Within HSE06 hybrid DFT, a (110)-oriented InAgY<sub>4</sub> surface [P4/mmm] (5.0 Å thin film) is found to have an electron work function of 3.1 eV.
Within r2SCAN meta-GGA, the (10-11) surface of Pd2Ni3 [R-3m] (9.0 Å film) is found to have an electron work function of 4.7 eV.
Within vdW-DF3-opt2, the (11-20) surface of ScIn2AlN4 [R3m] (7.9 Å film) (remark: doubtful: it includes the strain energy of another functional's geometry) is found to have a surface formation energy of 2.1 J/m2.
The neutral Zr vacancy (V<sub>Zr</sub>) (6-fold site) in Zr<sub>3</sub>C<sub>2</sub> [R-3m] (35-atom host supercell) was studied in r2SCAN meta-GGA, where its density of electronic states g(E) within roughly 0.4 eV on either side of the Fermi level equals 0.567 states/eV per atom.
Within PET-MAD-S 1.6 (machine-learned potential), SnZr<sub>3</sub> [Pm-3m] is found to have a V/N of 22 Å^3/atom. Experiment gives SnZr3 (Pm-3n) a volume of 22.31 Å³/atom (diffraction).
θ-Al2Cu [I4/mcm] was studied in HISS+SOC, where its density of electronic states g(E) within roughly 0.4 eV on either side of the Fermi level equals 0.272 states/eV per atom.
Within MACE-MPA-0 (machine-learned potential), neutral Se on the S site (Se<sub>S</sub>) in ordered PbS<sub>0.375</sub>Se<sub>0.125</sub>Te<sub>0.5</sub> [R-3m] (pure-element reservoirs, 32-atom supercell) is found to have an energy of formation of -0.1 eV.
A substitutional Sc impurity at the Ca site (Sc<sub>Ca</sub>) in CaGeO<sub>3</sub> perovskite [Pnma] (on 1 of 8 sublattice sites) was studied in SevenNet-l3i5 (machine-learned potential), where its substitutional energy equals -0.8 eV.
Neutral Sr on the Cu site (Sr<sub>Cu</sub>) in CuSrGe [P4/nmm] (24-atom host supercell) was studied in HISS, where its density of electronic states g(E) within roughly 0.4 eV on either side of the Fermi level equals 0.428 states/eV per atom.
A (110) film of Ag<sub>8</sub>Au (~12 Å thick ({100} of the parent cubic lattice), outermost Ag replaced by In) was studied in r2SCAN meta-GGA, where its calculated E<sub>gap</sub> equals 0.0 eV.
Within DFT (PBEsol), the (010) surface of GaAl4As2Sb3 [Cm] (8.4 Å film) is found to have an electron affinity of 4.2 eV.
Within HSE03, TaTi<sub>2</sub>SiGe<sub>5</sub> [C2] is found to have a V/N of 15 Å^3/atom.
Neutral Cu in an interstitial position (Cu<sub>i</sub>) in Al<sub>2</sub>GaN<sub>2</sub>As [P1] (24-atom host supercell) was studied in r²SCAN+SOC, where its density of electronic states g(E) within roughly 0.4 eV on either side of the Fermi level equals 0.112 states/eV per atom.
Within r2SCAN meta-GGA, a neutral Zn vacancy (5-fold site) in La2PtZn3Ga4 [P-4m2] (40-atom cell, from the pure elements) is found to have an energy of formation of 1.2 eV.
A substitutional Sn impurity at the Sb site (Sn<sub>Sb</sub>) in ZnCaSbH [R3m] (on 1 of 8 sublattice sites) was studied in r2SCAN meta-GGA, where its cell length a equals 4.307 Å, its lattice parameter c equals 15.90 Å, its mean distance between the dopant and its 3 nearest neighbours equals 2.657 Å and its relative change in volume per atom equals -0.206 %.
ε-InSe [P-6m2] was studied in DD-RSH-CAM, where its calculated largest spacing between adjacent energy levels near the Fermi level equals 1.421 eV and its calculated HOMO-LUMO gap equals 1.421 eV. In the lab, it shows a band gap of 1.31 eV (4 K, near-band-edge photoluminescence peak).
Within r²SCAN+rVV10, a sheet of Ni<sub>3</sub>IrSe<sub>8</sub> [P-3m1] (3 layers thick) is found to have an energy of cleavage of 0.6 J/m2.
Within DFT-LDA, Zr<sub>5</sub>Si<sub>4</sub> [P6<sub>3</sub>/mcm] is found to have a density of electronic states g(E) within roughly 0.4 eV on either side of the Fermi level of 0.529 states/eV per atom.
A neutral Ce vacancy in CeNi2P2 [I4/mmm] (25-atom cell, from the pure elements) was studied in DFT (PBEsol), where its energy of formation equals 4.0 eV.
Within PET-OMat-S+D3(BJ) (machine-learned potential), Rh substituting for Si (site 5 of 5) in SiC [P3m1] (1 in 20) is found to have a substitutional energy of 4.2 eV.
Within HSE06 hybrid DFT, W<sub>5</sub>V<sub>2</sub> [C2/m] is found to have a density of electronic states g(E) within roughly 0.2 eV on either side of the Fermi level of 0.357 states/eV per atom.
Neutral Rh on the Y site (Rh<sub>Y</sub>) in In<sub>3</sub>AgRh<sub>2</sub>Y<sub>3</sub> [P31m] (pure-element reservoirs, 27-atom supercell) was studied in DFT (PBEsol), where its energy of formation equals 2.4 eV.
A substitutional Ni impurity at the Co site (Ni<sub>Co</sub>) in Co<sub>3</sub>FeMg<sub>2</sub> [R-3m] (on 1 of 12 sublattice sites) was studied in r2SCAN meta-GGA, where its density of electronic states g(E) within roughly 0.4 eV on either side of the Fermi level equals 0.666 states/eV per atom, its spin polarization around the Fermi energy equals -52.09 %, its total magnetization of the cell equals 27.39 μ_B and its largest atomic spin magnetic moment equals 2.703 μ_B.
Al<sub>2</sub>CuNi<sub>3</sub> [P4/mmm] was studied in DFT (PBEsol), where its formation energy equals -0.5 eV/atom.
Within HSE06 hybrid DFT, a substitutional Na impurity at the Mg site (Na<sub>Mg</sub>) in Ta<sub>2</sub>MgO<sub>6</sub> [P4<sub>2</sub>/mnm] (on 1 of 4 sublattice sites) is found to have a calculated largest spacing between adjacent energy levels near the Fermi level of 4.183 eV and a calculated HOMO-LUMO gap of 0.000 eV. As measured, Ta2MgO6 (P42/mnm) has an optical gap of 4.28 eV (at an unstated temperature, from the absorption edge in transmission, on a single crystal).
A substitutional Tl impurity at the Cd site (Tl<sub>Cd</sub>) in Cd<sub>4</sub>BeTe<sub>5</sub> [I-4] (on 1 of 12 sublattice sites) was studied in r2SCAN meta-GGA, where its cell length a equals 10.10 Å, its lattice parameter c equals 6.427 Å, its mean distance between the dopant and its 4 nearest neighbours equals 3.042 Å and its relative change in volume per atom equals 1.658 %.
LuHOS [P2<sub>1</sub>/m] was studied in MS-PBEl, where its formation energy equals -2.0 eV/atom.
a (001)-oriented Cu<sub>4</sub>Pt surface [I4/m] (7.4 Å thin film) was studied in HSE06 hybrid DFT, where its density of electronic states g(E) within roughly 0.2 eV on either side of the Fermi level equals 0.222 states/eV per atom.
Within r2SCAN meta-GGA, the (100) surface of LiAuS2 [C2/m] (13.4 Å film) is found to have a calculated minimum direct band gap of 1.247 eV.
Neutral interstitial S (S<sub>i</sub>) in ordered Mg<sub>0.2</sub>Cd<sub>0.4</sub>Hg<sub>0.4</sub>S [Imm2] (pure-element reservoirs, 30-atom supercell) was studied in r²SCAN+D4 (remark: doubtful: it includes the strain energy of another functional's geometry), where its energy of formation equals 1.2 eV.
a (11-20)-oriented SnSrS<sub>3</sub> surface [R-3] (13.6 Å thin film) was studied in MS0, where its electron affinity equals 4.3 eV.
Sr2Ir4InGe3 [P-4m2] was studied in DFT (PBEsol), where its density of electronic states g(E) within roughly 0.4 eV on either side of the Fermi level equals 0.442 states/eV per atom.